Formula & Space group & System & Theory & Remark & Result & experiment \\
\hline
Zn2Sc3AlO8 & R-3m & - & SevenNet-l3i5+D3(BJ) (machine-learned potential) & - & formation energy -2.87 eV/atom & - \\
ZrPt5Cu2 & I4/mmm & - & SevenNet-l3i5 (machine-learned potential) & - & shear modulus (Hill average) 69.52 GPa; Young's modulus (Hill average) 186.8 GPa; elastic constant C11 288.2 GPa; elastic constant C12 175.5 GPa; elastic constant C13 163.3 GPa; elastic constant C33 226.0 GPa & - \\
C2H18CdN2O12S2 & P-1 & -0.8% biaxial strain in the (001) plane & HSE06+D3 & - & computed smallest direct gap 6.896 eV & - \\
C4 Hf1 Si1 Ta2 & P3m1 & - & GGA-PBEsol & - & density of states within about 0.2 eV of the Fermi level 0.280 states/eV per atom; shear modulus (Hill average) 52.52 GPa; Young's modulus (Hill average) 143.8 GPa; elastic constant C11 283.5 GPa; elastic constant C12 161.8 GPa; elastic constant C13 166.5 GPa & - \\
MoSi2 & Pnma & - & GGA-PBEsol & - & reflectance at 589 nm 46.48 %; refractive index at 589 nm 5.084; extinction coefficient at 589 nm 0.991; refractive index at 193 nm 2.369; extinction coefficient at 193 nm 3.777 & MoSi2 (C11b, I4/mmm): refractive index = 4.781 (single crystal, at 619.9 nm, along c, ellipsometry) \\
Ni-Al compound NiAl$_{3}$ & P6$_{3}$/mmc & with the lattice vectors of IrAl$_{3}$ & DFT-LDA & - & density of states within about 0.2 eV of the Fermi level 0.540 states/eV per atom & - \\
Au-Cu-Sn compound Au$_{2}$CuSn & P4/mmm & - & GGA-PBEsol & - & elastic Debye temperature 150.2 K & - \\
As1 Ba4 Br5 & Immm & - & DD-r2SCANH & - & computed smallest direct gap 3.049 eV & - \\
C7H3ClN2O2 & P-1 & at 1.5 GPa & GW (G₀W₀@HSE06) & - & computed band gap 5.75 eV & - \\
molybdenum chromium nitride Mo$_{5}$CrN$_{6}$ & C2/m & - & PBEsol+SOC & - & magnetic moment 0.26 μB/atom & - \\
Hf-Fe-Mg compound HfFeMg$_{4}$ & F-43m & - & PBEsol+SOC & not the ground state & density of states within about 0.2 eV of the Fermi level 0.675 states/eV per atom; largest spin moment on one atom 2.568 μB; largest orbital moment on one atom, in size 0.137 μB & - \\
BaAgCuBi2 & P4/nmm & - & HSE12 & - & density of states within about 0.2 eV of the Fermi level 0.272 states/eV per atom & - \\
alpha-PbO & P4/nmm & - & MN15 & - & computed smallest direct gap 4.932 eV & smallest direct gap = 2.84 eV (300 K, optical absorption) \\
Nb-Ni compound Nb$_{2}$Ni & Fmmm & - & HISS & - & density of states within about 0.2 eV of the Fermi level 0.590 states/eV per atom; mean Fermi velocity 5.847 10⁵ m/s & - \\
lanthanum aluminum carbide LaAlC & Cmcm & - & rMS-RPBEl & - & density of states within about 0.2 eV of the Fermi level 0.182 states/eV per atom & - \\
tin zinc selenide SnZnSe$_{2}$ & P3m1 & - & PBEsol+D3 & doubtful: the gap is so narrow that the bands may be crossed or inverted & computed smallest direct gap 0.090 eV & - \\